Computed values

## TiW2O8 (space group P-3m1, trigonal)
r2SCAN+D3(BJ) results
electron effective mass: 0.88 electron masses

## Tl2FeF5 (space group P4/mmm)
hybrid DFT (HSE06) results
magnetic moment: 0.00 μB per atom

## tungsten oxytetrachloride (space group I4, tetragonal)
optB88-vdW results
elastic constant C33: 81.75 GPa
elastic constant C44: 11.78 GPa
Poisson's ratio (Hill average): 0.230

## Co6Al (space group R-3)
MEAM (force field) results
volume: 11.6 Å³ per atom

## Hf6SnBi2 (space group P-6, hexagonal)
r2SCAN+SOC results
remark: doubtful: it includes the strain energy of another functional's geometry
energy relative to the P-62m order with 50% unlike pairs: 32.05 meV/atom

## HfMn2Cu (space group P4/mmm)
DFT-PBEsol results
lowest optical phonon at the zone centre (negative if imaginary): 130.8 cm⁻¹

## B2 HfRu, under uniaxial strain of -1.5% in the [111] direction
BLYP results
volume: 17.6 Å³ per atom
lab value: unstrained HfRu (Pm-3m): volume 16.90 Å³/atom (diffraction)

## In3Ga5As8 (space group R3m), R3m order with 12% unlike pairs
WC results
remark: doubtful: it includes the strain energy of another functional's geometry
formation energy: -0.25 eV per atom

## HfAgSi2 (space group P4/nmm, tetragonal)
rev-vdW-DF2 results
remark: doubtful: it includes the strain energy of another functional's geometry
formation energy: -0.29 eV per atom

## HfSe3 (space group Cmcm)
mBEEF results
remark: doubtful: it includes the strain energy of another functional's geometry
formation energy: -1.02 eV per atom

## V2Rh3 (space group Immm, orthorhombic)
PET-MAD-S 1.6 (machine-learned potential) results
lowest optical phonon at the zone centre (negative if imaginary): 76.80 cm⁻¹

## Sr2Zn3Ga4Si (space group P-4m2, tetragonal), +0.8% biaxial strain parallel to (001)
DFT-PBEsol results
volume: 19.8 Å³ per atom

## Ru2Ni9As (space group P4/mmm, tetragonal)
DFT-PBEsol results
density: 10.01 g/cm³
mean distance to the nearest neighbour: 2.503 Å
lattice constant a: 3.539 Å
lattice constant c: 10.66 Å
mean distance from the Ru site to its 12 nearest neighbours: 2.507 Å

## In2Ga2NAs3 (space group P3m1, trigonal)
SevenNet-l3i5 (machine-learned potential) results
remark: without LO-TO splitting
highest zone-center phonon: 469 cm⁻¹

## Sr2CaBr6 (space group C2/m, monoclinic), under uniaxial strain of +1.5% in the [001] direction
r2SCAN+D3(BJ) results
volume: 34.2 Å³ per atom

## CrMoIr2 (space group P2/m, monoclinic)
DFT-PBEsol results
reflectance at 589 nm: 64.05 %
refractive index at 589 nm: 5.174
refractive index at 193 nm: 1.028